DFT results

DFT-r2SCAN predicts that the (1 0 0) surface of Ag2CuSn [Pmn2_1, #31] (film 6.9 angstroms in thickness) has a surface energy of 0.76 J/m².
PET-OMat-S+D3(BJ) (machine-learned potential) gives chalcopyrite silver indium disulfide [I-42d, #122] a cell volume per atom of 24.2 Å3/atom. Measurements on AgInS2 (I-42d) find a volume of 24.16 Å³/atom (diffraction).
DFT-PBE predicts that the (11-20) surface of Nb4C2PS [P-6m2, #187] (film 6.6 angstroms in thickness) has a surface energy of 2.16 J/m².
SevenNet-l3i5 (machine-learned potential) predicts that the (0001) surface of Co3Ga [P6_3/mmc, #194] (film 4.0 angstroms in thickness) has a surface energy of 1.85 J/m².
PBE+D3(BJ) gives SnGeS4 [I4_1/a, #88] (remark: doubtful) a harmonic average of the effective mass of holes over crystal directions of 1.444 m_0.
DFT-PBEsol predicts that AlCdZr2Ni4In2 [Amm2] has a formation energy per atom of -0.30 eV atom⁻¹.
DFT-PBEsol gives Si on the Ga site in InGaAsSb [R3m, #160] (substitution level 1/7) an a-axis lattice constant of 4.336 Å, a lattice parameter c of 21.16 Å, an average distance from the dopant site to its 4 nearest neighbors of 2.534 Å and a per-atom volume change ΔV/V_0 of 0.417 %.
SevenNet-0 (machine-learned potential) gives Nb2Mn [P-3m1, #164] (remark: without LO-TO splitting) a highest-frequency Γ mode without LO–TO splitting of 204 cm⁻¹.
PBE+D3(BJ) gives a 2D form of palladium diarsenide [I4/mmm, #139] (1L) a mean nearest-neighbour distance of 2.716 Å, a distance between the outermost atomic planes of 3.663 Å and an a-axis lattice constant of 2.836 Å.
DFT-PBEsol gives the (11-20) surface of In2AlNP2 [P3m1, #156] (film 7.7 angstroms in thickness) an electron affinity (EA) of 4.46 eV.
DFT-PBE gives the (0 1 0) surface of Na2CuO2 [Immm, #71] (film 4.5 angstroms in thickness) a mean nearest-neighbour distance of 2.073 Å, a film thickness t from the outermost nuclear positions of 2.478 Å and a minimum interatomic distance of 1.965 Å.
PBE+D3 gives a neutral F-site vacancy (4-fold site) in MgCdF4 [Cmmm, #65] (biaxially strained by +1.5% in the (010) plane (tetragonal {110}), cell of 24 atoms, relative to the elemental phases) (remark: doubtful: it includes the strain energy of another functional's geometry) a formation energy of 5.30 eV.
rSCAN predicts that seifertite (silicon(IV) oxide) [Pbcn, #60] (remark: doubtful: it includes the strain energy of another functional's geometry) has a formation energy per atom of -2.77 eV atom⁻¹. As measured, SiO2 (low quartz (α), P3121) has a formation enthalpy of -3.1463 eV/atom (298 K).
DFT-PBEsol gives the (0001) surface of α-scandium (film 10.2 angstroms in thickness) a surface energy of 1.39 J/m².
PW91 predicts that a 2D form of CdPTe3 [R-3, #148] (1L) has an ionization potential (IP) of 5.12 eV.
DFT-r2SCAN predicts that a (001) surface slab of MgMnGe (with a thickness of about 13 Å) (remark: doubtful) has a work function Φ of 3.55 eV.
DFT-PBEsol gives Bi substituting for As in gray As [R-3m] (1 in 32) a substitution energy E_sub of 0.34 eV.
DFT-PBEsol predicts that the (1 1 0) surface of fcc calcium metal [Fm-3m, #225] (film 13.5 angstroms in thickness) has a theoretical band-gap energy of 0.00 eV. Experiment gives bulk Ca (Fm-3m) a band gap of 0 eV (a metal, no gap).
DFT-PBEsol predicts that the (11-20) surface of CoPtSi4 [R-3m] (5.8 Å film) has a mean density of states in a window of roughly ±0.2 eV centred on E_F of 0.498 states/eV per atom.
PBE+D3(BJ) gives a 2D form of HfSSe [P3m1, #156] (4-layer) an electron affinity (EA) of 5.09 eV.
DFT (LDA) gives a (110) surface slab of molybdenum (with a thickness of about 9 Å) a theoretical band-gap energy of 0.00 eV.
PBE+D3(BJ) gives Se substituting for S in TaMoS2Te2 [P-6m2] (1 in 8) an a-axis lattice constant of 3.381 Å, a lattice parameter c of 12.93 Å, an average distance from the dopant site to its 3 nearest neighbors of 2.623 Å and a per-atom volume change ΔV/V_0 of 1.145 %.
DFT-r2SCAN gives Cl on the S site (site 1 of 2) in iron thiophosphate [C2/m, #12] (with 16.7% chlorine) a M_tot per cell of 7 Bohr magnetons and a largest single-site spin moment (m_max) of 3.205 Bohr magnetons.
MACE-MPA-0 (machine-learned potential) predicts that SrCaTiSnO6 [I-4, #82] has a formation energy per atom of -2.82 eV atom⁻¹.
DFT-r2SCAN predicts that Ti2SiGe [C2/m, #12] (remark: doubtful: it includes the strain energy of another functional's geometry) has a formation energy per atom of -0.49 eV atom⁻¹.
PBE+D3(BJ) gives a 2D form of Al2SeS (remark: doubtful) an ionization potential (IP) of 5.97 eV.
r2SCAN+SOC predicts that TaNbN2 [P-6m2, #187] (remark: doubtful: it includes the strain energy of another functional's geometry) has a formation energy per atom of -1.27 eV atom⁻¹.
DFT-PBE gives a (010) film of CrMnAs2 (about 12 Å thick (on the ordered crystal's own axes), with Mo for the outermost Cr) a net magnetic moment μ of 0.68 Bohr magnetons per atom.
DFT-PBEsol predicts that O on the C site in hexagonal tungsten monocarbide [P-6m2, #187] (biaxial ε_∥ = -1.5% on (0001), doping level 1/18) has a mean density of states in a window of roughly ±0.4 eV centred on E_F of 0.105 states/eV per atom.
DFT-PBEsol gives the (1 0 0) surface of CaMnCoP2 [I-4m2, #119] (film 3.8 angstroms in thickness) (remark: doubtful) a mean nearest-neighbour distance of 2.298 Å, a film thickness t from the outermost nuclear positions of 2.291 Å and a minimum interatomic distance of 2.157 Å.
DFT-PBEsol predicts that the (0001) surface of β-Si3N4 [P63/m] (5.9 Å film) (remark: doubtful: it includes the strain energy of another functional's geometry) has a surface energy of 2.77 J/m². In experiments on Si3N4 (phase not stated), the mean surface energy is 1.8 J/m² (clean powder).
DFT-PBEsol gives the (1 1 0) surface of ScInN2 [P4/mmm, #123] (film 4.6 angstroms in thickness) (remark: doubtful: the gap is so narrow that the bands may be crossed or inverted) a theoretical min. direct gap of 0.602 eV.